Simulation summary

Compound & Space group & Theory & Result & observed \\
\hline
Nb4VCr & Amm2 & PET-OMat-S (machine-learned potential) & Voigt–Reuss–Hill shear modulus 21.24 GPa; aggregate Young's modulus Y (VRH) 61.26 GPa; frequency of the highest optical mode at Γ in the computed cell 252.0 cm⁻¹; mixing enthalpy with respect to Cmmm V5Cr and Cmmm Nb5Cr 26.16 meV/atom; Voigt-Reuss-Hill Poisson ratio ν_VRH 0.442; aggregate compressional wave velocity V_P 5.055 km s⁻¹ & - \\
alpha-quartz silica & - & PET-OMAD-S (machine-learned potential) & Voigt–Reuss–Hill shear modulus 40.87 GPa; aggregate Young's modulus Y (VRH) 87.55 GPa; energy per atom referenced to the P41212 structure -0.20 meV/atom; Voigt-Reuss-Hill Poisson ratio ν_VRH 0.071; aggregate compressional wave velocity V_P 5.857 km s⁻¹; v_t (polycrystal) 3.980 km s⁻¹ & shear modulus 45 GPa (quartz), Young's modulus 75.8 GPa (quartz, single crystal, whisker, 2-10 micron), Poisson's ratio 0.082 (trigonal, 293 K, polycrystal average from single-crystal data), longitudinal speed of sound 5970 m/s (quartz, mean over crystal orientations), transverse speed of sound 4.09 km/s (295 K, Voigt-Reuss-Hill average of measured elastic constants) \\
ScCuOS & No. 129 & PET-OMat-S (machine-learned potential) & Voigt–Reuss–Hill shear modulus 19.86 GPa; aggregate Young's modulus Y (VRH) 55.77 GPa; stiffness matrix element C11 190.7 GPa; stiffness matrix element C12 71.49 GPa; stiffness matrix element C13 62.27 GPa; stiffness matrix element C33 123.9 GPa & - \\
YLaAgCu & No. 216 & PET-OMat-S (machine-learned potential) & Voigt–Reuss–Hill shear modulus 15.86 GPa; aggregate Young's modulus Y (VRH) 43.70 GPa; stiffness matrix element C11 81.88 GPa; stiffness matrix element C12 48.08 GPa; stiffness matrix element C44 15.21 GPa; Voigt-Reuss-Hill Poisson ratio ν_VRH 0.377 & - \\
MnAlSn & No. 107 & PET-OMat-S (machine-learned potential) & Voigt–Reuss–Hill shear modulus 66.55 GPa; aggregate Young's modulus Y (VRH) 172.9 GPa; stiffness matrix element C11 211.2 GPa; stiffness matrix element C12 123.9 GPa; stiffness matrix element C13 114.2 GPa; stiffness matrix element C33 172.4 GPa & - \\
RhAsS & P213 & r2SCAN meta-GGA & Voigt–Reuss–Hill shear modulus 102.3 GPa; aggregate Young's modulus Y (VRH) 251.7 GPa; stiffness matrix element C11 338.4 GPa; stiffness matrix element C12 63.91 GPa; stiffness matrix element C44 83.94 GPa & - \\
MgCd4Se3S2 & No. 5 & PET-OMAD-S+D3(BJ) (machine-learned potential) & Voigt–Reuss–Hill shear modulus 13.89 GPa; aggregate Young's modulus Y (VRH) 38.57 GPa; frequency of the highest optical mode at Γ in the computed cell 357.4 cm⁻¹; mixing enthalpy with respect to I-4 MgCd4S5 and I-4 MgCd4Se5 -0.59 meV/atom; Voigt-Reuss-Hill Poisson ratio ν_VRH 0.389; aggregate compressional wave velocity V_P 3.884 km s⁻¹ & - \\
Mg3Y3ZnSi2 & No. 189 & PET-OMat-S (machine-learned potential) & Voigt–Reuss–Hill shear modulus 44.19 GPa; aggregate Young's modulus Y (VRH) 108.9 GPa; stiffness matrix element C11 117.2 GPa; stiffness matrix element C12 29.95 GPa; stiffness matrix element C13 53.91 GPa; stiffness matrix element C33 100.3 GPa & - \\